First-principles data

Hg3S2Se in C2 was studied in PBE+D3 (remark: without LO-TO splitting), where its highest-frequency Γ mode without LO–TO splitting equals 323 cm^-1.
ordered CdS0.5Se0.25Te0.25 in P3m1 was studied in SevenNet-0+D3(BJ) (machine-learned potential), where its elastic tensor component C44 equals 9.49 GPa, its polycrystalline Poisson's ratio ν (Hill average) equals 0.397, its longitudinal acoustic velocity (polycrystalline average) equals 3.484 km s⁻¹, its speed of sound (shear waves, polycrystal) equals 1.441 km s⁻¹ and its Debye temperature from elastic constants equals 159.3 K.
ordered In0.375Ga0.5Al0.125As in Pm was studied in PBE, where its ρ_calc equals 5.028 g/cm3, its avg. NN distance rNN equals 2.517 Å, its cell length a equals 7.251 Å, its b lattice parameter equals 4.172 Å, its c-axis lattice parameter equals 13.85 Å and its β (conventional cell) equals 99.92 °.
C2CoNi in Amm2 was studied in PBE, where its DOS near EF (about ±0.2 eV) equals 0.748 states/eV per atom and its mean Fermi velocity ⟨vF⟩ equals 2.599 10⁵ m/s.
Within HSE06@PBE, In4N5Y in I4/m (biaxial ε∥ = +1.5%, (001) plane) is found to have a calculated smallest direct gap of 1.491 eV.
As measured, HfO2 (amorphous) has a band gap of 5.7 eV (electron energy loss spectroscopy). Within GW (G0W0@LDA), tetragonal HfO2 is found to have a calculated energy gap of 6.45 eV.
Within r2SCAN, Hf3InN4 in Pm-3m is found to have a formation energy per atom of -1.34 eV atom⁻¹.
Within rev-vdW-DF2, GaGeSc3 in Pm-3m is found to have a bulk elastic modulus of 58 GPa.
Within PET-MAD-S 1.6 (machine-learned potential), ClNaSiSr2 in P4mm (remark: without LO-TO splitting) is found to have a highest-frequency Γ mode without LO–TO splitting of 259 cm^-1.
Within rev-vdW-DF2, Se8TaW3 in Imm2 is found to have a formation energy per atom of -0.61 eV atom⁻¹.
As measured, unstrained O2Ti (anatase, I41/amd) has a band gap of 3.2 eV (bulk value). Within rev-vdW-DF2, O2Ti in Pca21 (same cell size and shape as HfO2) is found to have a calculated energy gap of 1.81 eV.
O6SnSrZr2 in P4/mmm was studied in PBE+U, where its V/N equals 14.5 A^3/atom.
HfSe4V in Cmmm was studied in PBEsol, where its V/N equals 22.8 A^3/atom.
ZnSiO3 in Ibam (+1% biaxial strain in the (100) plane) was studied in PBEsol, where its CBM effective mass equals 0.46 m0.
Experiment gives In2Pt (Fm-3m) a volume of 21.48 Å³/atom (diffraction). Within PBE, fluorite-type In2Pt is found to have a V/N of 22.5 A^3/atom.
When O2Si (amorphous) is measured, the electron mass is 0.5 m_e (film, tunnelling effective mass, thermally grown thin oxide, Fowler-Nordheim tunnelling). Within LDA, O2Si in P1 ((001)-plane biaxial strain: +1%, cell clamped out of plane) is found to have a CBM effective mass of 1.69 m0.
Within PET-OMat-S (machine-learned potential), In4NPAs2 in P1 (P1 order with 58% unlike pairs) is found to have a V/N of 24.9 A^3/atom.
Within PET-OMat-S (machine-learned potential), Hf3N6Ti2Zr in P-1 (biaxial ε∥ = +0.8%, (001) plane) is found to have a V/N of 11.2 A^3/atom.
AlGd3MgS7 in P63 was studied in PBE+U, where its V/N equals 21.6 A^3/atom.
CNb3O3Ta in R3m (same cell size and shape as TaNb3CN3) was studied in PBE, where its DOS near EF (about ±0.2 eV) equals 0.548 states/eV per atom.
Ba3O7Pb2 in I4/mmm was studied in r2SCAN, where its formation energy per atom equals -2.15 eV atom⁻¹.
Within PBEsol, NaPSeTe in P3m1 (at 4.5 GPa) is found to have a cell length a of 4.292 Å, a c-axis lattice parameter of 6.868 Å, a ρ_calc of 3.949 g/cm3, an avg. NN distance rNN of 2.486 Å, a min. Te–1NN distance of 2.369 Å and a distance from Te to its farthest first-shell neighbor of 2.369 Å.
Within r2SCAN+D4, wurtzite AlN in P63mc (biaxial ε∥ = +2%, (0001) plane) is found to have an E(ε) − E(0) of 12.11 meV per atom and an average in-plane stress (tensile positive) of 9.089 GPa.
When unstrained CoSi2 (Fm-3m) is measured, the volume is 12.87 Å³/atom (diffraction). CaF2-type CoSi2 (biaxial ε∥ = +0.5%, (001) plane) was studied in GFN1-xTB (tight binding), where its V/N equals 13.7 A^3/atom.
As6BGa5 in P3m1 was studied in rSCAN (remark: doubtful: the gap is so narrow that the bands may be crossed or inverted), where its calculated smallest direct gap equals 0.040 eV.
Within PBE, Fe2HfO6Zn in R3 is found to have a formation energy per atom of -1.87 eV atom⁻¹.
K2Li8NbVO10 in P1 was studied in HSE06, where its calculated smallest direct gap equals 3.822 eV.
In experiments on LaZn2 (Imma), the formation enthalpy is -101 kJ/mol (give or take 0.061, at 298 K, by solution calorimetry in tin). Within PET-OMat-S (machine-learned potential), LaZn2 in Imma is found to have a formation energy per atom of -0.38 eV atom⁻¹.
Within PBE, O6PbSrTi2 in Amm2 is found to have a V/N of 12.6 A^3/atom.
Within MACE-MPA-0 (machine-learned potential), MgZnO2 in I-42d (-0.5% biaxial strain in the (100) plane) is found to have a V/N of 12.2 A^3/atom.
O2Sc2Se in I4/mmm was studied in PBEsol, where its ρ_calc equals 4.610 g/cm3, its avg. NN distance rNN equals 2.271 Å, its cell length a equals 3.589 Å, its c-axis lattice parameter equals 11.24 Å and its mean bond length between the Sc site and its 4 nearest neighbours equals 2.063 Å.
Within PBE, CoCuPtTi in Pmmm (same cell size and shape as TiCoPtAl) (remark: doubtful) is found to have a DOS near EF (about ±0.2 eV) of 0.230 states/eV per atom.